DFT results

- AlBN2 (space group P-4m2), neutral nitrogen-site vacancy (next to 2 Al and 2 B), 32 atoms/cell: r2SCAN0 (remark: doubtful) calculated largest Eg near the Fermi energy 2.570 eV, net μ_spin per cell 0.000 μ_B, largest local magnetic moment (spin contribution) 0.000 μ_B
- Li3TaO4 (space group I-43m), Zn substituting for Li, 1 in 12: GW (G0W0@r2SCAN) calculated largest Eg near the Fermi energy 3.755 eV, calculated HOMO-LUMO energy gap ΔEHL 1.727 eV; vs measured: undoped Li3TaO4 (alloy, Fm-3m): band gap = 4.65 eV
- Cd5Se2Te3 (space group Imm2): HSE06 calculated largest Eg near the Fermi energy 1.306 eV, calculated HOMO-LUMO energy gap ΔEHL 1.306 eV; vs measured: CdSe0.4Te0.6 (alloy): band gap = 1.32 eV (minimum of gap versus composition)
- CdSbP (space group C2), tellurium substitutional on antimony, substitution level 1/8: r²SCAN calculated largest Eg near the Fermi energy 0.480 eV, calculated HOMO-LUMO energy gap ΔEHL 0.000 eV
- Na4BeAlSi4O12Cl (space group I-4), Cd substituting for Na, 1 in 8: r2SCAN+D3(BJ) calculated largest Eg near the Fermi energy 3.021 eV, calculated HOMO-LUMO energy gap ΔEHL 0.776 eV
- chalcopyrite silver gallium disulfide (space group I-42d), oxygen substitutional on sulfur, substitution level 1/16: TM calculated largest Eg near the Fermi energy 1.098 eV, calculated HOMO-LUMO energy gap ΔEHL 1.098 eV; vs measured: undoped AgGaS2 (I-42d): band gap = 2.7 eV (300 K, thermal gap)
- Sc6GaN7 (space group C2/m), sulfur substitutional on nitrogen (site 4 of 4), substitution level 1/21: HSE06 calculated largest Eg near the Fermi energy 1.177 eV, calculated HOMO-LUMO energy gap ΔEHL 0.000 eV
- Zn2Mo3O8 (space group P63mc), chromium substitutional on zinc (4-fold site), substitution level 1/4: DD-r2SCANH (remark: doubtful: this method may have relaxed the cell to another structure than the given one) calculated largest Eg near the Fermi energy 0.251 eV, calculated HOMO-LUMO energy gap ΔEHL 0.102 eV, net μ_spin per cell 4 μ_B, largest local magnetic moment (spin contribution) 2.732 μ_B; vs measured: undoped Zn2Mo3O8 (polar hexagonal A2Mo3O8 (kamiokite type), P63mc): band gap = 1.75 eV (single crystal, optical transmittance)
- NaFeAlH6 (space group P312), neutral O interstitial, 72-atom cell: WC calculated largest Eg near the Fermi energy 0.868 eV, calculated HOMO-LUMO energy gap ΔEHL 0.000 eV
- TeO2 (space group P212121): DD-r2SCANH calculated largest Eg near the Fermi energy 4.743 eV, calculated HOMO-LUMO energy gap ΔEHL 4.743 eV; vs measured: TeO2 (α, P41212): optical gap = 3.75 eV
- ordered Ga0.125Al0.875P0.875As0.125 (space group Cm), neutral hydrogen interstitial, 32 atoms/cell: vdW-DF3-opt1 calculated largest Eg near the Fermi energy 0.851 eV, calculated HOMO-LUMO energy gap ΔEHL 0.000 eV
- SrYCuSeTe2 (space group Cmcm), iodine substitutional on tellurium, substitution level 1/12: HSE06 calculated largest Eg near the Fermi energy 1.326 eV, calculated HOMO-LUMO energy gap ΔEHL 0.000 eV
- Ca3MgO4 (space group P4/mmm), nitrogen substitutional on oxygen (next to 6 Ca), substitution level 1/16: B3LYP calculated largest Eg near the Fermi energy 2.828 eV, calculated HOMO-LUMO energy gap ΔEHL 2.322 eV, net μ_spin per cell 1 μ_B, largest local magnetic moment (spin contribution) 0.546 μ_B
- B1 silver monochloride, platinum substitutional on silver, substitution level 1/16: PBEsol calculated largest Eg near the Fermi energy 0.452 eV, calculated HOMO-LUMO energy gap ΔEHL 0.000 eV; vs measured: undoped AgCl (Fm-3m): band gap = 3.2 eV (indirect)
- CrVMoO7 (space group P-1), titanium substitutional on chromium, substitution level 1/4: HSE12s calculated largest Eg near the Fermi energy 2.700 eV, calculated HOMO-LUMO energy gap ΔEHL 2.700 eV, net μ_spin per cell 10 μ_B, largest local magnetic moment (spin contribution) 2.600 μ_B
- stannite-type CZGeS: HSE06 calculated largest Eg near the Fermi energy 1.646 eV, calculated HOMO-LUMO energy gap ΔEHL 1.646 eV; vs measured: band gap = 2.25 eV (stannite, 300 K, direct)
- Lu4Zr3O12 (space group P1), scandium substitutional on lutetium (site 4 of 4), 25% Sc-doped: LC-ωPBE+SOC calculated largest Eg near the Fermi energy 11.54 eV, calculated HOMO-LUMO energy gap ΔEHL 11.54 eV
- dinickel orthosilicate (space group Fd-3m), iridium substitutional on silicon, substitution level 1/4: HSE06 calculated largest Eg near the Fermi energy 1.761 eV, calculated HOMO-LUMO energy gap ΔEHL 1.761 eV, net μ_spin per cell 15 μ_B, largest local magnetic moment (spin contribution) 1.726 μ_B
- scandium orthoaluminate perovskite (space group Pnma), tellurium substitutional on aluminum, substitution level 1/8: PBEsol calculated largest Eg near the Fermi energy 1.868 eV, calculated HOMO-LUMO energy gap ΔEHL 0.409 eV
- ordered Mg0.5Zn0.5Se0.25Te0.75 (space group Pm), bismuth substitutional on selenium, substitution level 1/4: HSE06 calculated largest Eg near the Fermi energy 1.100 eV, calculated HOMO-LUMO energy gap ΔEHL 0.000 eV
- ordered Cd0.25Hg0.25Zn0.5S (space group Pm), neutral sulfur-site vacancy (next to 1 Cd, 2 Hg and 1 Zn), 32 atoms/cell: r²SCAN calculated largest Eg near the Fermi energy 1.893 eV, calculated HOMO-LUMO energy gap ΔEHL 1.893 eV
- ordered GaTe0.125Se0.75S0.125 (space group P3m1): SCAN+rVV10 calculated largest Eg near the Fermi energy 0.674 eV, calculated HOMO-LUMO energy gap ΔEHL 0.674 eV
- Tl2Cr2PbO8 (space group R-3m), tin substitutional on chromium, substitution level 1/4: LDA calculated largest Eg near the Fermi energy 0.978 eV, calculated HOMO-LUMO energy gap ΔEHL 0.978 eV
- K2PdO2 (space group Cmc21), neutral Li interstitial, 30-atom cell: MS-B86bl calculated largest Eg near the Fermi energy 1.133 eV, calculated HOMO-LUMO energy gap ΔEHL 0.282 eV
- ordered W0.5Mo0.5S1.5Se0.5, arsenic substitutional on sulfur (site 2 of 3) in a sheet, 16.7% As-doped: GFN1-xTB (tight binding) calculated largest Eg near the Fermi energy 1.503 eV, calculated HOMO-LUMO energy gap ΔEHL 0.000 eV
- In5AlNP5 (space group P1): HSE06 calculated largest Eg near the Fermi energy 0.215 eV, calculated HOMO-LUMO energy gap ΔEHL 0.215 eV
- Sn2Sb2Se5 (space group P-3m1): r2SCAN+rVV10 calculated largest Eg near the Fermi energy 0.254 eV, calculated HOMO-LUMO energy gap ΔEHL 0.254 eV
- Bi2SO6 (space group C2/c), tellurium substitutional on sulfur, substitution level 1/4: r²SCAN calculated largest Eg near the Fermi energy 2.431 eV, calculated HOMO-LUMO energy gap ΔEHL 2.431 eV
- CuPN2 (space group I-42d), Ru substituting for Cu, 1 in 8: r²SCAN calculated largest Eg near the Fermi energy 0.765 eV, calculated HOMO-LUMO energy gap ΔEHL 0.765 eV
- ordered GaTe0.125Se0.375S0.5 (space group Cm), arsenic substitutional on selenium (site 3 of 3), 8.33% As-doped: vdW-DF-C09 calculated largest Eg near the Fermi energy 0.996 eV, calculated HOMO-LUMO energy gap ΔEHL 0.000 eV
- Rb4HCl3 (space group Cmmm): HSEsol calculated largest Eg near the Fermi energy 4.553 eV, calculated HOMO-LUMO energy gap ΔEHL 4.553 eV
- Ga3AlSb4 (space group P-4m2), In substituting for Ga (site 1 of 2), 1 in 12: DD-RSH-CAM calculated largest Eg near the Fermi energy 0.859 eV, calculated HOMO-LUMO energy gap ΔEHL 0.859 eV